{"compound": "hexagonal Be4Si3BC3N", "space_group": "P6_3mc", "method": "r²SCAN", "net spin moment [μB per atom]": 0.00}
{"compound": "orthorhombic MgRhAl", "space_group": "Imm2", "method": "GGA-PBEsol", "cell volume per atom [Å^3/atom]": 15.4}
{"compound": "trigonal NaZr6C2", "space_group": "P-3m1", "system": "helium in an interstitial position", "method": "r²SCAN", "binding energy of a single interstitial He atom [eV]": -0.86, "relaxation volume of one He interstitial [Å^3]": 10.6, "change in total magnetization of the cell upon insertion of one He atom [Bohr magnetons]": -0.35}
{"compound": "monoclinic CaCo3As8O16", "space_group": "P2/m", "method": "r2SCAN+U", "modulus of rigidity [GPa]": 24, "elastic modulus [GPa]": 62}
{"compound": "orthorhombic BaSrLaInO5(001) surface", "space_group": "Pnma", "method": "r²SCAN", "surface energy per unit area [J m-2]": 0.84}
{"compound": "KEuCo4P4", "space_group": "Cmmm", "method": "r²SCAN", "remark": "the magnetic order is undecided", "maximum local magnetic moment [Bohr magnetons]": 6.81, "magnetization [T]": 0.60, "spin polarization ratio at the Fermi energy (absolute value) [%]": 51, "energy by which FM order is favored over the best competing order [meV per magnetic atom]": 0.0}
{"compound": "monoclinic MgNiIr5CdB2", "space_group": "P2/m", "method": "r²SCAN", "cell volume per atom [Å^3/atom]": 13.1}
{"compound": "monoclinic Cs2RbBi2Ta3O12", "space_group": "P2_1/m", "method": "r2SCAN+rVV10", "theoretical Eg [eV]": 3.25}
{"compound": "γ-LiAlO2", "method": "r²SCAN", "formation energy from the elements [eV per atom]": -2.96, "experiment": "formation enthalpy = -1190 kJ/mol (298 K, Kubaschewski's thermochemical tables)"}
{"compound": "monoclinic NaLi5MgTe4", "space_group": "P2_1/m", "method": "r²SCAN", "energy separation between the highest and second-highest valence bands at the VBM k-point [eV]": 0.08}
{"compound": "monoclinic KTh2S4(001) surface", "space_group": "P2_1/m", "method": "r²SCAN", "work function [eV]": 1.24}
{"compound": "cubic Ag2Pd2O7", "space_group": "Fd-3m", "method": "r²SCAN", "modulus of rigidity [GPa]": 69, "elastic modulus [GPa]": 183}
{"compound": "La2MgSiO6", "space_group": "R-3", "method": "HSEsol", "theoretical Eg [eV]": 5.46}
{"compound": "LaPaAl8C8", "space_group": "P-1", "method": "r²SCAN", "theoretical Eg [eV]": 0.50}
{"compound": "tetragonal Co4VN5", "space_group": "I-4", "method": "r²SCAN", "cell volume per atom [Å^3/atom]": 10.2}
{"compound": "orthorhombic AcNi2As2", "space_group": "Imm2", "method": "r²SCAN", "theoretical density [g/cm^3]": 8.57, "cohesion energy [eV per atom]": 4.54, "DOS at EF [per eV per atom]": 0.499}
{"compound": "orthorhombic Hg2CdSe2S", "space_group": "Cmc2_1", "method": "HSE06+D3", "theoretical smallest valence-to-conduction band separation at the same k-point [eV]": 0.67, "theoretical band gap including spin-orbit coupling [eV]": 0.59, "theoretical density [g/cm^3]": 7.24, "energy relative to competing phases [meV atom⁻¹]": 23}
{"compound": "trigonal AgCdZnTe3", "space_group": "P-3m1", "method": "r2SCAN+rVV10", "net spin moment [μB per atom]": 0.00}
{"compound": "rhombohedral LaUSe2", "space_group": "R-3m", "method": "r²SCAN", "cell volume per atom [Å^3/atom]": 27.2}
{"compound": "orthorhombic Sr7AgCu24O32", "space_group": "Cmmm", "method": "r2SCAN+U", "compression modulus [GPa]": 95}
{"compound": "monoclinic Ba2Fe2SiO7", "space_group": "P2_1", "system": "elements: metals", "method": "r2SCAN+U", "E_form of the lowest-energy stoichiometric antisite pair [eV]": 0.14}
{"compound": "tetragonal CoNi2Rh2IrPt4", "space_group": "P4mm", "method": "GGA-PBEsol", "remark": "the magnetic order is undecided", "maximum local magnetic moment [Bohr magnetons]": 1.92, "magnetization [T]": 0.00, "spin polarization ratio at the Fermi energy (absolute value) [%]": 0.00, "energy by which FM order is favored over the best competing order [meV per magnetic atom]": -2}
{"compound": "triclinic Bi2HgO4", "space_group": "P-1", "method": "HSE", "theoretical Eg [eV]": 3.06}
{"compound": "orthorhombic Pd43Se6", "space_group": "Cmm2", "method": "r2SCAN+rVV10", "cell volume per atom [Å^3/atom]": 16.3}